Within PBE+D3(BJ), AuGaSSe in Cm (biaxial ε∥ = -1%, (001) plane) is found to have an atomic volume of 21.2 Å³/atom.
Within PBE+D3(BJ), TiMo2ReS8 in P3m1 is found to have an atomic volume of 17.4 Å³/atom.
Ba2ZrSnO6 in P4/mmm (+2% axial strain in the [110] direction) was studied in rigid-ion Morse (force field), where its atomic volume equals 14.6 Å³/atom.
Within PET-OMat-S+D3(BJ) (machine-learned potential), wurtzite aluminum arsenide is found to have an atomic volume of 22.8 Å³/atom. In the lab, AlAs (F-43m) shows a volume of 22.67 Å³/atom (diffraction).
CuInSe2 in P-4m2 (at 0.5 GPa) was studied in PET-MAD-S 1.6 (machine-learned potential), where its atomic volume equals 24.4 Å³/atom. In the lab, CuInSe2 (I-42d) at ambient pressure shows a volume of 24.26 Å³/atom (diffraction).
Within PBE+D3, In2B3As5 in Imm2 is found to have an atomic volume of 18.9 Å³/atom.
Within RPBE, rutile GeO2 in P42/mnm (-3% biaxial strain in the (001) plane) is found to have an atomic volume of 9.8 Å³/atom. In experiments on unstrained GeO2 (P42/mnm), the volume is 9.26 Å³/atom (diffraction).
α-titanium was studied in PET-OMAD-S (machine-learned potential), where its atomic volume equals 16.7 Å³/atom. In experiments on it, the volume is 17.66 Å³/atom (diffraction).
GeBi2Te4 in I-4m2 was studied in GFN1-xTB (tight binding), where its atomic volume equals 29.2 Å³/atom. As measured, GeBi2Te4 (R-3m) has a volume of 29.61 Å³/atom (diffraction).
Within Tersoff (force field), GeSi5 in Imm2 (at p = 8 GPa) is found to have an atomic volume of 19.0 Å³/atom.
Within MACE-MPA-0 (machine-learned potential), HfNb2CN2 in I4mm is found to have an atomic volume of 11.4 Å³/atom.
Within PET-OMat-S (machine-learned potential), LaHg5 in P6/mmm (remark: doubtful: it relaxed to a cell whose proportions differ from the given one's by over 8%) is found to have an atomic volume of 27.4 Å³/atom.